delta-TaN [Fm-3m, cubic] by r²SCAN+rVV10 → volume 10.6 Å³ per atom [experiment: TaN (P6/mmm): volume 11.28 Å³/atom (diffraction)]
BaPb2BrF5 [P4/nmm] by r2SCAN → volume 19.2 Å³ per atom
NaCuSb [F-43m, cubic] by r2SCAN → volume 21.1 Å³ per atom
KBiO2 [R-3m, rhombohedral] by r²SCAN+rVV10 → volume 17.2 Å³ per atom [experiment: KBiO2 (C2/c): volume 18.92 Å³/atom (diffraction)]